Computed values

With PET-OMAD-S (machine-learned potential), we obtain for Sr3Al in P4/mmm, #123 a bulk elastic modulus of 17 GPa.
With DFT (PBEsol), we obtain for LaPd4Al3 in R-3m, #166 a bulk elastic modulus of 117 GPa.
With MACE-MPA-0 (machine-learned potential), we obtain for Ba3GeO in Pm-3m a bulk elastic modulus of 41 GPa.
Calculations on AuInBi in P63mc with HSE06 hybrid DFT yield a bulk elastic modulus of 59 GPa.
With PET-OMat-S (machine-learned potential), we obtain for CsNa2Bi in Fm-3m, #225 a bulk elastic modulus of 15 GPa.
With PET-OMat-S (machine-learned potential), we obtain for PdPtSi2 in Pmc21 a bulk elastic modulus of 159 GPa.
With DFT (PBEsol), we obtain for Ta2Nb2VN5 in P-6m2, #187 a bulk elastic modulus of 346 GPa.
Calculations on Sr2Al3Sn in R-3m with MACE-MPA-0 (machine-learned potential) yield a bulk elastic modulus of 45 GPa.
Calculations on TaNb3C2As2 in P3m1, #156 with DFT (PBEsol) yield a bulk elastic modulus of 226 GPa.
Calculations on LiMg3Ge8 in R-3m, #166 with MACE-MPA-0 (machine-learned potential) yield a bulk elastic modulus of 51 GPa.
With DFT (PBEsol), we obtain for vacancy-ordered double perovskite Cs2TeBr6 a bulk elastic modulus of 12 GPa. Measurements on it find a bulk modulus of 14 GPa (powder, synchrotron X-ray diffraction to 10.3 GPa in neon).
With MACE-MPA-0 (machine-learned potential), we obtain for Mo6RhNi in Pm-3 a bulk elastic modulus of 279 GPa.
Calculations on TaMo in Cmmm with r2SCAN meta-GGA yield a bulk elastic modulus of 237 GPa.
With HISS, we obtain for TiHfGaAl in Pmmm, #47 a bulk elastic modulus of 123 GPa.
Calculations on CsSbTe2 in R-3m, #166 with PET-OMAD-S+D3(BJ) (machine-learned potential) yield a bulk elastic modulus of 32 GPa.
Calculations on Sr3V2O6 in I4/mmm with DFT (PBEsol) (remark: doubtful) yield a bulk elastic modulus of 133 GPa.